First-principles data

Within r²SCAN, rock-salt YN in Fm-3m is found to have a V/N of 14.7 A^3/atom. Measurements on it find a volume of 14.65 Å³/atom (diffraction). HfCr2N3 in I4/mmm was studied in LDA, where its net magnetization equals 0.91 μB/atom. Within PBE, MnPtNi2 in Pmm2 (-2.4% biaxial strain in the (010) plane) is found to have a density of states within about 0.2 eV of the Fermi energy of 0.882 states/eV per atom, a spin polarization P close to the Fermi level of 1.39 %, a largest on-site spin moment of 3.346 Bohr magnetons, a strain energy per atom of 12.48 meV atom⁻¹ and a direction-averaged in-plane stress σ_ip (positive for tension) of -7.053 GPa. RhCo3 in Pmm2 (uniaxial [001] strain of -3%) was studied in PBE, where its density of states within about 0.2 eV of the Fermi energy equals 1.063 states/eV per atom, its average Fermi velocity equals 2.854 10⁵ m/s, its spin polarization P close to the Fermi level equals -39.18 %, its largest on-site spin moment equals 1.787 Bohr magnetons, its strain energy per atom equals 9.774 meV atom⁻¹ and its applied uniaxial stress (σ > 0 for tension) equals -8.722 GPa. Mg6AlSn in P-6m2 was studied in PBE, where its V/N equals 21.9 A^3/atom. Ti3Co3GeSi2 in P-62m was studied in PBE, where its a equals 6.046 angstrom, its unit-cell edge length c equals 3.773 angstrom, its ρ equals 6.245 g/cm3 and its average nearest-neighbor distance equals 2.418 angstrom. CdZnSeTe in P3m1 (uniaxial [11-20] strain of +1.6%) was studied in Stillinger-Weber (force field), where its V/N equals 28.3 A^3/atom. Within LDA, K2TaNbO6 in Fm-3m (remark: doubtful: it includes the strain energy of another functional's geometry) is found to have an enthalpy of formation of -3.00 eV atom⁻¹. MgS in P63mc (-1.5% uniaxial strain along [1-100], other dimensions held) was studied in HSE06@PBE, where its calculated band gap E_g equals 4.45 eV. ordered Ta0.5Nb0.5N in Pmm2 was studied in PET-OMAD-S (machine-learned potential), where its V/N equals 10.7 A^3/atom. Within LDA, 2H-WSe2 in P63/mmc is found to have a calculated lowest direct band-gap energy E_dir of 1.578 eV. As measured, WSe2 (P63/mmc) has a smallest direct gap of 1.73 eV (2H). Within PBE+D3(BJ), wurtzite BP in P63mc is found to have an enthalpy of formation of -0.50 eV atom⁻¹. Measurements on BP (cubic, F-43m) find a formation enthalpy of -27.6 kcal/mol (298 K). ZrWO5 in I4mm was studied in PBEsol, where its a equals 5.298 angstrom, its unit-cell edge length c equals 9.717 angstrom, its ρ equals 4.323 g/cm3, its average nearest-neighbor distance equals 1.871 angstrom, its shortest bond length from Zr to its first coordination sphere equals 2.013 angstrom and its first-shell Zr bond distance (max.) equals 2.022 angstrom. Within PBEsol, TiMoSi2 in P21/m is found to have an enthalpy of formation of -0.59 eV atom⁻¹. Ti2VTa2C5 in R-3m was studied in PET-OMAD-S (machine-learned potential), where its V/N equals 10.1 A^3/atom. cubic boron arsenide was studied in GFN1-xTB (tight binding), where its V/N equals 13.1 A^3/atom. Experiment gives it a volume of 13.63 Å³/atom (diffraction). Cd2SO in P4/mmm (-1% biaxial strain in the (110) plane) was studied in PBEsol, where its density of states within about 0.2 eV of the Fermi energy equals 0.011 states/eV per atom, its strain energy per atom equals 1.937 meV atom⁻¹ and its direction-averaged in-plane stress σ_ip (positive for tension) equals -1.930 GPa. Within rVV10, gamma-germanium telluride in Pnma is found to have a V/N of 29.1 A^3/atom. Experiment gives GeTe (Fm-3m) a volume of 27.16 Å³/atom (diffraction). Within PBE, PbSnO3 (lead metastannate) in Amm2 (remark: doubtful) is found to have a calculated lowest direct band-gap energy E_dir of 1.807 eV. In experiments on PbSnO3 (Fd-3m), the band gap is 2.8 eV (powder, UV-vis diffuse reflectance). W2SeO9 in P4/mmm (under an applied pressure of 4.5 GPa) was studied in r²SCAN (remark: doubtful), where its density of states within about 0.4 eV of the Fermi energy equals 0.262 states/eV per atom. Within LDA, NaCuS in P4/nmm ((001) plane strained biaxially by +3%, remaining dimensions unchanged) is found to have a lowest optical-branch frequency at the BZ center (negative for an imaginary mode) of 69.79 1/cm. Ga2AlPAs2 in Imm2 was studied in PBEsol, where its lowest optical-branch frequency at the BZ center (negative for an imaginary mode) equals 70.44 1/cm. A 2D form of CrI2 (chromium(II) iodide) was studied in PBE, where its IP equals 4.77 eV. Within LDA, Co6ZnGeC2 in P4/mmm (remark: without LO-TO splitting) is found to have a top zone-centre optical mode of 821 1/cm. trigonal selenium in P3221 (biaxially strained by +2.4% in the (11-20) plane) was studied in r²SCAN+rVV10, where its strain energy per atom equals 5.253 meV atom⁻¹ and its direction-averaged in-plane stress σ_ip (positive for tension) equals 1.347 GPa. Within MACE-MPA-0 (machine-learned potential), Li3TaSe2Te2 in Cc is found to have a V/N of 34.0 A^3/atom. Within PBE, CoCuAl in Pmmm is found to have a net magnetization of 0.45 μB/atom. Within r²SCAN, Pb2ZrTiO6 (PZT 50/50) in P4/mmm is found to have a harmonic average of the effective mass of holes over crystal directions of 0.462 m0. Within PBEsol, Sc5AlN6 in C2/m is found to have an enthalpy of formation of -1.92 eV atom⁻¹. Within PBEsol, ζ′-Au5Sn is found to have a calculated band gap E_g of 0.00 eV. In experiments on it, the band gap is 0 eV (a metal, no gap). EuZn2PAs in P3m1 was studied in SevenNet-0 (machine-learned potential), where its G_H equals 21.76 GPa, its Young's modulus E in the Hill approximation equals 58.22 GPa, its elastic constant C11 equals 95.41 GPa, its elastic constant C12 equals 41.52 GPa, its elastic constant C13 equals 44.29 GPa and its elastic constant C33 equals 87.75 GPa. CaNi2Ga3 in Cmcm was studied in PBE, where its net magnetization equals 0.00 μB/atom.